Simulation summary

Co<sub>5</sub>NiCu<sub>4</sub> (space group P3m1) / optB88-vdW / net magnetization: 0.81 μ_B/atom
Mg<sub>2</sub>Y<sub>3</sub>Sn (space group P-3m1), biaxial ε<sub>∥</sub> = -1.2%, (0001) plane / DFT-PBEsol / average volume per atom: 25.2 A^3/atom
CoAg2Sn4 (space group C2/m), on the lattice of PdAg2Sn4 / DFT-r2SCAN / density of electronic states g(E) within roughly 0.2 eV on either side of the Fermi level: 0.340 states/eV per atom / Voigt–Reuss–Hill shear modulus: 31.71 GPa / Hill Young's modulus E<sub>H</sub>: 78.22 GPa / Poisson's ratio (Hill): 0.233 / polycrystalline longitudinal sound velocity: 3.392 km/s / aggregate shear-wave velocity V<sub>S</sub>: 2.001 km/s
half-Heusler GdPdBi / DFT-PBEsol / length of lattice vector a: 6.665 Å / ρ: 10.61 g/cm^3 / nearest-neighbor distance averaged over all atoms: 2.886 Å; vs expt.: a = 6.68 Å (single crystal, XRD on crystal facets)
Ba3YZn4 (space group P4/mmm) / SevenNet-0 (machine-learned potential) / formation energy per atom: -0.22 eV per atom
FrRbMnF<sub>5</sub> (space group Pmmm) / r2SCAN+rVV10 (remark: doubtful) / m<sub>e</sub>*: 8.68 m_0
Al<sub>2</sub>P<sub>4</sub>N<sub>3</sub>As<sub>3</sub> (space group Amm2), lattice fixed to that of Al<sub>2</sub>B<sub>4</sub>N<sub>3</sub>As<sub>3</sub> / r2SCAN+D3(BJ) / density of electronic states g(E) within roughly 0.4 eV on either side of the Fermi level: 0.267 states/eV per atom
Ga2Al6N6AsP (space group Cm), +3% uniaxial strain along [100] / DFT-r2SCAN / length of lattice vector a: 11.01 Å / unit-cell parameter b: 6.590 Å / unit-cell parameter c: 7.958 Å / ρ: 3.876 g/cm^3 / nearest-neighbor distance averaged over all atoms: 1.973 Å / shortest P–X distance (X in the first shell): 2.232 Å
C<sub>4</sub>H<sub>10</sub>Br<sub>2</sub>CuN<sub>10</sub> (space group P-1) / PBEsol+D3(BJ) / largest on-site spin moment: 0.477 μ_B
NpPd<sub>2</sub>Si<sub>2</sub> (space group I4/mmm) / AM05 (remark: not the ground state) / calculated band gap E<sub>g</sub>: 0.00 eV
CdHg4Se2Te3 (space group C2/m), at 6 GPa / PET-MAD-S 1.6 (machine-learned potential) / average volume per atom: 24.3 A^3/atom
UO2Br (space group Cmcm), +2.4% uniaxial strain along [100], other dimensions held / rVV10 / largest on-site spin moment: 0.887 μ_B / strain-induced change in total energy: 12.22 meV per atom / uniaxial tensile stress (negative in compression): 7.459 GPa
epsilon-molybdic anhydride / HSE06+BSE / E<sub>b</sub>^exc of the direct-exciton ground state: 1.103 eV / E<sub>opt</sub> (first bright exciton): 2.996 eV / refractive index n at 589 nm with electron-hole interaction: 2.489; vs expt.: MoO3 (Pnma): refractive index 2.3
Ba2LaTaO6 (space group P21/c), +2.4% biaxial strain in the (010) plane, other dimensions held / DFT-HSE06 / calculated band gap E<sub>g</sub>: 5.01 eV
Fe<sub>2</sub>PtPd<sub>3</sub>Rh<sub>2</sub> (space group Pmmm) / DFT-r2SCAN / ρ: 12.18 g/cm^3 / nearest-neighbor distance averaged over all atoms: 2.703 Å / length of lattice vector a: 3.855 Å / unit-cell parameter b: 3.878 Å / unit-cell parameter c: 7.589 Å / mean distance between the rhodium site and the 12 closest atoms: 2.717 Å
CaCu<sub>3</sub>PdZn<sub>2</sub> (space group Fmm2), biaxial ε<sub>∥</sub> = -0.8%, (001) plane / DFT-r2SCAN (remark: doubtful) / density of electronic states g(E) within roughly 0.2 eV on either side of the Fermi level: 0.328 states/eV per atom